DFT results

Mo3Sb7 in #229; DFT-LDA; density of states N(E) averaged over approximately EF ± 0.4 eV: 0.834 states/eV per atom
MoHfO5 in #38, under 2 GPa pressure; PET-OMAD-S (machine-learned potential); atomic volume: 14 A^3/atom
CuSrO2 in #63, uniaxial [010] strain of -1%; HSE06 hybrid DFT; maximum local spin moment: 0.714 μB; strain energy per atom: 0.566 meV per atom; longitudinal stress in uniaxial tension (+) or compression (−): -1.314 GPa
Sn2SeSO10 in #5, under 6 GPa pressure; HSE06 hybrid DFT; calculated electronic band gap: 4.6 eV
Sb2GaP2As in #107; DFT (PBEsol); formation energy per atom: 0.1 eV/atom
rock-salt CdS in Fm-3m, at 5 GPa; r²SCANh; atomic volume: 19 A^3/atom; vs experiment: CdS (F-43m) at ambient pressure: volume = 24.81 Å³/atom (diffraction)
In2Au2S3Te in #5; r2SCAN meta-GGA (remark: without LO-TO splitting); highest phonon wavenumber at q = 0 (without LO–TO splitting): 335 cm⁻¹
Nb2AlMo in Fm-3m; DFT (PBEsol); mass per unit volume: 7.810 g cm⁻³; average nearest-neighbor distance: 2.773 angstrom; a: 6.403 angstrom; average of the 8 shortest interatomic distances from the Al site: 2.773 angstrom
Al2Co8MoW in #156; r2SCAN meta-GGA (remark: doubtful); elastic stiffness constant C44: 52.24 GPa; VRH Poisson's ratio: 0.359; isotropic aggregate VP: 5.475 km s⁻¹; polycrystalline shear wave velocity: 2.571 km s⁻¹; Debye temperature from elastic constants: 374.9 K
Pd3C in #182; r2SCAN meta-GGA (remark: doubtful: two programs disagree under PBEsol); real part of the complex refractive index at 589 nm: 2.552; real part of the complex refractive index at 193 nm: 1.421
MnCuO2 in #2, uniaxial [100] strain of +1%; PBEsol+U; total magnetic moment per atom: 0.0 Bohr magnetons per atom
IrFe3 in #194, (0001) biaxial strain, ε = +1.5%; r2SCAN meta-GGA; atomic volume: 11 A^3/atom
Ni2ZrLaGe2 in #164; vdW-DF2; density of states N(E) averaged over approximately EF ± 0.2 eV: 0.654 states/eV per atom
Sc3O4Br in P4/mmm; HSE06 hybrid DFT; mass per unit volume: 3.969 g cm⁻³; average nearest-neighbor distance: 2.213 angstrom; a: 3.685 angstrom; c lattice constant: 8.589 angstrom; average first-shell bond length around the Sc site: 2.127 angstrom
ZnBeTe2 in #122; HSE06 hybrid DFT; a: 5.903 angstrom; c lattice constant: 11.67 angstrom; mass per unit volume: 5.383 g cm⁻³; average nearest-neighbor distance: 2.501 angstrom
WGaInO6 in #163; PET-MAD-S 1.6 (machine-learned potential) (remark: without LO-TO splitting); highest phonon wavenumber at q = 0 (without LO–TO splitting): 809 cm⁻¹
Al2Cu2ZnSe6 in #1; DFT-LDA; calculated electronic band gap: 0.0 eV
Co7Cr in #187; DFT-LDA (remark: doubtful); elastic stiffness constant C13: 147.0 GPa; elastic stiffness constant C33: 534.5 GPa; elastic stiffness constant C44: 130.0 GPa; maximum local spin moment: 1.368 μB; E_MCA (positive: easy axis, negative: easy plane): -0.001 meV per atom; uniaxial magnetocrystalline anisotropy constant Ku (positive for easy axis): -0.015 MJ/m³
In2Cu2S3Te in #5; MACE-MPA-0+D3(BJ) (machine-learned potential); atomic volume: 23 A^3/atom
Co7Ir in #225; DFT (PBEsol); atomic volume: 11 A^3/atom
MgPb4SSe4 in I4/m, +0.5% biaxial strain in the (001) plane; r2SCAN meta-GGA; calculated electronic band gap: 1.2 eV
BiAlRbH in #160; HSE12s; electron effective mass m*: 0.09 mₑ
ordered In0.5Al0.5Ni in #123; SevenNet-l3i5 (machine-learned potential); elastic stiffness constant C44: 34.39 GPa; VRH Poisson's ratio: 0.399; isotropic aggregate VP: 4.650 km s⁻¹; polycrystalline shear wave velocity: 1.910 km s⁻¹; Debye temperature from elastic constants: 267.1 K
pyrolusite (MnO2), (001) biaxial strain, ε = +1.5%; DFT (PBEsol); density of states N(E) averaged over approximately EF ± 0.2 eV: 0.257 states/eV per atom; maximum local spin moment: 2.140 μB; strain energy per atom: 5.489 meV per atom; mean in-plane normal stress in the tension-positive convention: 6.371 GPa; vs experiment: unstrained MnO2 (P42/mnm): ordered moment = 2.34 μB (for Mn)
cubic CdSe in #216, (110) biaxial strain, ε = +1.6%; HSE06 hybrid DFT; mass per unit volume: 5.378 g cm⁻³; average nearest-neighbor distance: 2.672 angstrom; shortest center-to-vertex distance in the Se coordination polyhedron: 2.672 angstrom; longest Se–X distance (X = first-shell neighbor): 2.684 angstrom; out-of-plane strain normal to (110): -1.464 %; vs experiment: unstrained CdSe (zincblende, F-43m): density = 5.74 g/cm³ (300 K)
SiMnSe4 in #12, (100) biaxial strain, ε = +0.5%; rVV10; atomic volume: 22 A^3/atom
In3Ag4 in #139, under 5 GPa pressure; SOGGA (remark: doubtful); density of states N(E) averaged over approximately EF ± 0.2 eV: 0.263 states/eV per atom
NbTaMn4O9 in #158, fixed Mg4TaNbO9 cell; PBEsol+DMFT; largest long-lived d-shell local moment in the paramagnetic state: 4.789 μB; largest instantaneous d-shell magnetic moment: 4.811 μB
BaAl4O7 in C2/c, +3.6% uniaxial strain along [001]; HSE06 hybrid DFT; atomic volume: 14 A^3/atom
Rb2SrZn2S4 in C2/m; SevenNet-0 (machine-learned potential); incompressibility: 22 GPa
FeTaTe2 in #156, ferromagnetic alignment; PBEsol+SOC; maximum local spin moment: 0.955 μB; maximum absolute site-resolved orbital moment m_orb: 0.033 μB
Zn3MnTe4 in #160, ferromagnetic alignment; HSE06 hybrid DFT; maximum local spin moment: 4.429 μB